{"formula": "MgFe3Ni3P4", "sg": "P-6m2, hexagonal", "xc": "r²SCAN", "average volume per atom [Å3/atom]": 11.9}
{"formula": "Co7Se8", "sg": "P-3m1", "xc": "r²SCAN", "average volume per atom [Å3/atom]": 16.1}
{"formula": "CrMoBr2Cl4", "sg": "Fdd2, orthorhombic", "xc": "r2SCAN+U+rVV10", "average volume per atom [Å3/atom]": 25.3}
{"formula": "Ca3N2 (calcium nitride)", "sg": "R-3c, rhombohedral", "xc": "r2SCANh", "average volume per atom [Å3/atom]": 18.1}
{"formula": "BaSn2O2(OH)2", "sg": "P21/m, monoclinic", "xc": "r2SCAN+rVV10", "average volume per atom [Å3/atom]": 16.3, "measured": "BaSn2O2(OH)2 (P21): volume = 16.62 Å³/atom (diffraction)"}
{"formula": "EuAl2", "sg": "Fd-3m", "xc": "r²SCAN", "average volume per atom [Å3/atom]": 21.7}
{"formula": "CuMnS2", "sg": "I-42d, tetragonal", "xc": "PBE", "average volume per atom [Å3/atom]": 18.9}
{"formula": "CdFeS2", "sg": "R-3m, rhombohedral", "xc": "r²SCAN", "average volume per atom [Å3/atom]": 18.1}
{"formula": "LiCaCl3", "sg": "R3c", "xc": "r2SCAN0", "average volume per atom [Å3/atom]": 23.2}
{"formula": "Sb2Te3 (antimony(III) telluride)", "sg": "Cmcm, orthorhombic", "xc": "r2SCAN+D4", "average volume per atom [Å3/atom]": 31.4, "measured": "Sb2Te3 (R-3m): volume = 31.24 Å³/atom (diffraction)"}
{"formula": "TlSmS2", "sg": "R-3m, rhombohedral", "xc": "vdW-DF-cx", "average volume per atom [Å3/atom]": 26.4}
{"formula": "CsGdS2", "sg": "R-3m, rhombohedral", "xc": "PBE", "average volume per atom [Å3/atom]": 30.1, "measured": "volume = 29.41 Å³/atom (293 K, diffraction)"}